First-principles data

At the DFT-PBEsol level, monoclinic PbCdSn2SeS3 [Cm] shows an isotropic shear modulus μ (Hill approximation) of 24.95 GPa, an isotropic Young's modulus in the Voigt–Reuss–Hill (VRH) scheme of 65.60 GPa, a maximum zone-centre phonon frequency ω_max of the modelled cell of 227.1 cm^-1, a VRH Poisson's ratio of 0.315, a longitudinal wave velocity of the polycrystalline aggregate of 3.817 km/s and an aggregate shear-wave velocity V_S of 1.985 km/s. According to DFT-PBEsol, In6CP2 [P-1] has a V/N of 21 A^3/atom. At the MACE-MPA-0 (machine-learned potential) level, a neutral Ta antisite on the Pd site (TaPd) (site 4 of 4) in tetragonal Y2TaPd9 [P4/mmm] (24-atom supercell, referenced to the pure elements) shows a formation energy of 1.9 eV. According to BEEF-vdW, an orthorhombic ordered In0.2Ga0.8Sb(010) slab [Imm2] (d_slab = 10.9 Å) (remark: doubtful: it includes the strain energy of another functional's geometry) has a γ_surf of 0.5 J/m². At the DFT-r2SCAN level, orthorhombic CoNiAs [Pnma] shows a mean density of states in a window of roughly ±0.4 eV centred on E_F of 0.574 states/eV per atom. At the rMS-RPBEl level, a neutral Ti vacancy in Zr2TiNbN4 [P4mm] (32-atom cell) shows a mean density of states in a window of roughly ±0.4 eV centred on E_F of 0.364 states/eV per atom. According to DFT-r2SCAN, orthorhombic TiCoAl [Cmcm] has a mean density of states in a window of roughly ±0.2 eV centred on E_F of 0.604 states/eV per atom. At the DFT-PBEsol level, orthorhombic Ga [Cmcm] shows a V/N of 18 A^3/atom. As measured, Ga (Cmcm) has a volume of 18.68 Å³/atom (257 K, diffraction).